First-principles data

Mg1 Te2 Zn1 (Pmc2$_1$, no. 26); evGW0@r2SCAN; calculated E$_g$ (direct) 3.134 eV
C1 Se1 Ti1 Zr1 (R3m, no. 160); PBEsol (remark: doubtful); resistivity ρ at 300 K 32.3 μΩ cm
Ga2SbSe (P4/mmm); HSE06; formation energy per atom -0.20 eV/atom
Ca1 O2 Pb1 S1 (P4mm, no. 99); r2SCAN; formation energy per atom -1.69 eV/atom
Br4 Nb1 O1 Tl1 (C2, no. 5), +1.8% shear strain between [010] and [100]; rVV10 (remark: without LO-TO splitting); highest phonon wavenumber at q = 0 (without LO–TO splitting) 645 1/cm
Ce1 O4 Sn1 (P4/mmm, no. 123), -4.5% biaxial strain in the (001) plane; HISS; V/N 11.1 Å³ per atom
Cd3 S1 Se4 Sn2 (Imm2, no. 44); PBEsol; mass density 5.192 g/cm^3; mean NN distance 2.599 Å; length of lattice vector a 4.134 Å; b-axis lattice constant 25.85 Å; average Sn-site bond length (4 nearest neighbors) 2.972 Å
Ca1 In1 N1 (P4/nmm, no. 129); r2SCAN+rVV10; formation energy per atom -0.73 eV/atom
Cd2 In1 Mg1 Pd6 Si2 (R3m, no. 160); PBEsol (remark: doubtful: the cell and its end members may not have kept one structure); ΔE$_{mix}$ vs. R3m MgCdPd$_3$Si and R3m CdInPd$_3$Si 0.192 meV atom⁻¹
MgCd3S2Te2 (Amm2); HLE16 (remark: doubtful); m$_h$* (harmonic average over directions) 0.514 m_0
In1 Ru1 Sc2 (P4/mmm, no. 123); r2SCAN; V/N 19.3 Å³ per atom [lab value: volume = 19.23 Å³/atom (293 K, diffraction)]
Mg5PdSn (P4/mmm); PET-MAD-S 1.6 (machine-learned potential); C$_{44}$ 38.40 GPa; Poisson's ratio (Hill) 0.257; longitudinal wave velocity of the polycrystalline aggregate 4.829 km/s; v$_t$ (polycrystal) 2.761 km/s; Debye temperature from elastic constants 330.7 K